SnSi4C5 in I-4m2 by DFT (LDA) → electron effective mass 0.29 electron masses
tetragonal Sn4ZnS5 in I4/mmm, external pressure of 1.5 GPa by r2SCAN+rVV10 → volume 23 Å³ per atom
K2Na3F5 in I4/mmm by PET-MAD-S 1.6 (machine-learned potential) (remark: without LO-TO splitting) → highest zone-center phonon 368 cm⁻¹
NaLiSi2 in Imm2 by HSEsol → calculated smallest direct gap 0.657 eV
rhombohedral YInGa2N4 in R3m by PET-MAD-S 1.6 (machine-learned potential) (remark: without LO-TO splitting) → highest zone-center phonon 644 cm⁻¹
monoclinic Pb3Sn in C2/m by WC → volume 30 Å³ per atom
tetragonal CdZn4Se5 in I-4m2, uniaxial [110] strain of +1.6% by DFT-PBE → volume 25 Å³ per atom
trigonal GaBP2 in P3m1 by WC → formation energy -0.1 eV per atom
3C-SiC in F-43m by PET-OMat-S (machine-learned potential) → volume 10 Å³ per atom; vs measured: volume = 10.35 Å³/atom (diffraction)
rhombohedral Al4Ta3C6 in R-3m by PET-OMat-S (machine-learned potential) (remark: without LO-TO splitting) → highest zone-center phonon 800 cm⁻¹
B1 HfN, external pressure of 10 GPa by DFT (LDA) → density of states within about 0.2 eV of the Fermi level 0.285 states/eV per atom, mean Fermi velocity 11.41 10⁵ m/s, shear modulus (Hill average) 195.0 GPa, Young's modulus (Hill average) 493.8 GPa, elastic constant C11 793.1 GPa, elastic constant C12 131.2 GPa; vs measured: HfN (NaCl type, Fm-3m) at ambient pressure: Young's modulus = 464 GPa; HfN (cubic, Fm-3m) at ambient pressure: shear modulus = 202 GPa; HfN (rock salt, Fm-3m) at ambient pressure: C11 = 679 GPa, C12 = 119 GPa
Mo4STe7, two-dimensional structure by DFT-PBE → lattice constant a 3.422 Å, lattice constant b 6.260 Å, mean distance to the nearest neighbour 2.682 Å, height between the outermost atoms 11.59 Å
marcasite-type RuAs2 in Pnnm, +2% (001) biaxial strain by DFT-PBE → lowest optical phonon at the zone centre (negative if imaginary) 120.8 cm⁻¹
WMoN2 in Pmm2 by DFT-PBE (remark: without LO-TO splitting) → highest zone-center phonon 566 cm⁻¹
trigonal Mo3ReS5Se3 in P3m1, uniaxial [11-20] strain of +2.4% by rev-vdW-DF2 → volume 19 Å³ per atom
tetragonal BaCaTi2O6 in I-42m by MACE-MPA-0 (machine-learned potential) → formation energy -3.2 eV per atom
WV3SeTe7 in Pm by PET-MAD-S 1.6 (machine-learned potential) (remark: doubtful: it includes the strain energy of another functional's geometry) → formation energy -0.3 eV per atom
monoclinic HfPtS4 in P2/m, (100)-plane biaxial strain: -3.6%, cell clamped out of plane by DFT-PBE → hole mass (harmonic mean over directions) 0.541 m_e
tetragonal ZrTiO4 in I-4m2 by DFT-PBEsol → calculated band gap 2.2 eV; vs measured: ZrTiO4 (alloy, Pbcn): band gap = 3.65 eV (diffuse reflectance at room temperature)
hexagonal AgLiSO4 in P63 by DFT-PBE → electron effective mass 0.62 electron masses
tetragonal LaSi2NbO8 in I-4m2, in the unit cell of YSi2NbO8 by TASK (remark: doubtful) → hole mass (harmonic mean over directions) 1.045 m_e
Cu in Fm-3m by DFT-PBEsol → lattice constant a 3.554 Å, density 9.400 g/cm³, mean distance to the nearest neighbour 2.513 Å; vs measured: a = 3.615 Å (face-centered cubic, 300 K), density = 8900 kg/m³ (300 K)
MnFe in P4/nmm, +1.5% biaxial strain in the (001) plane by DFT-PBEsol → lattice constant a 2.807 Å, lattice constant c 5.559 Å, density 8.398 g/cm³, mean distance to the nearest neighbour 2.402 Å, shortest distance from Fe to its first shell of neighbours 2.417 Å, longest distance from Fe to its first shell of neighbours 2.444 Å
rhombohedral Fe4GeSi3 in R3 by SevenNet-l3i5 (machine-learned potential) → formation energy -0.4 eV per atom